1. Ca2AuAs [Fm-3m], -3% biaxial strain in the (110) plane: DFT (PBE) (remark: without LO-TO splitting) highest Γ-point phonon frequency 211 cm^-1
2. InAg7O4 [R-3m]: PBE+U calculated band gap 0.51 eV
3. InGaSeTe [R3m, no. 160], +1.5% biaxial strain parallel to (0001): DFT-LDA frequency of the lowest Γ-point optical mode (negative values denote imaginary frequencies) 41.56 cm^-1
4. Tl2CdSnTe4 [I-42m], +0.75% uniaxial strain along [110]: MACE-MPA-0 (machine-learned potential) average volume per atom 35.4 Å3/atom; vs measured: unstrained Tl2CdSnTe4 (I-42m): volume 32.02 Å³/atom (175 K, diffraction)
5. GaBSb₂ [C2/m, no. 12]: DFT (r2SCAN) near-Fermi-level density of states (DOS, window half-width ≈ 0.2 eV) 0.410 states/eV per atom
6. Cd₃ZnSe₄ [Cm, no. 8], -2% biaxial strain parallel to (010): DFT (PBEsol) calculated Eg^dir 0.643 eV
7. tetragonal perovskite SrRuO₃ [I4/mcm, no. 140], under uniaxial strain of +3% in the [001] direction, other dimensions fixed: DFT (PBE) near-Fermi-level density of states (DOS, window half-width ≈ 0.2 eV) 0.426 states/eV per atom, spin polarization P close to the Fermi level -37.67 %, maximum atom-resolved spin moment 1.387 μB, strain-induced change in total energy 8.601 meV atom⁻¹, axial stress under uniaxial loading (tensile positive) 7.123 GPa; vs measured: unstrained SrRuO3 (perovskite, Pnma): ordered moment 1.4 μB (for Ru, neutron diffraction)
8. zinc-blende GaN [F-43m], +2.4% uniaxial strain along [001]: Tersoff (force field) frequency of the lowest Γ-point optical mode (negative values denote imaginary frequencies) 778.0 cm^-1
9. Ga2ScBN4 [Pm], on the lattice of Ga2AlBN4: DFT (PBEsol) electron effective mass 0.34 m₀
10. SnSiO4 [Cmmm], +2.4% biaxial strain in the (010) plane, other dimensions held: MACE-MPA-0 (machine-learned potential) strain-induced change in total energy 23.62 meV atom⁻¹, mean in-plane normal stress in the tension-positive convention 14.55 GPa
11. high quartz (SiO₂), +2.4% biaxial strain parallel to (0001): GLLB-SC calculated band gap 9.43 eV; vs measured: SiO2 (P3221): optical gap 8.5 eV (the onset of absorption, not the exciton's peak, at 80 K, by optical absorption, on a single crystal)
12. MnS₂ [Fd3̄m, no. 227]: PET-OMat-S (machine-learned potential) bulk modulus B 47 GPa; vs measured: MnS2 (hauerite, Pa-3): bulk modulus 76 GPa (static compression)
13. BaSr2Zr3O9 [P-3m1]: DFT (r2SCAN) ΔHf -3.61 eV/atom
14. Al₂PBi [R3̄m, no. 166], -2.4% biaxial strain parallel to (0001): DFT (PBEsol) DOS(EF) 0.391 states/eV per atom, average Fermi velocity 11.05 10⁵ m/s, strain-induced change in total energy 8.879 meV atom⁻¹, mean in-plane normal stress in the tension-positive convention -3.071 GPa
15. Mn2ZrTiO6 [R3]: DFT-LDA (remark: doubtful) electron effective mass 1.67 m₀
16. NbSnS₄, freestanding sheet, uniaxially strained in-plane by +1.5%, normal to a shortest lattice vector: RPBE near-Fermi-level density of states (DOS, window half-width ≈ 0.2 eV) 0.449 states/eV per atom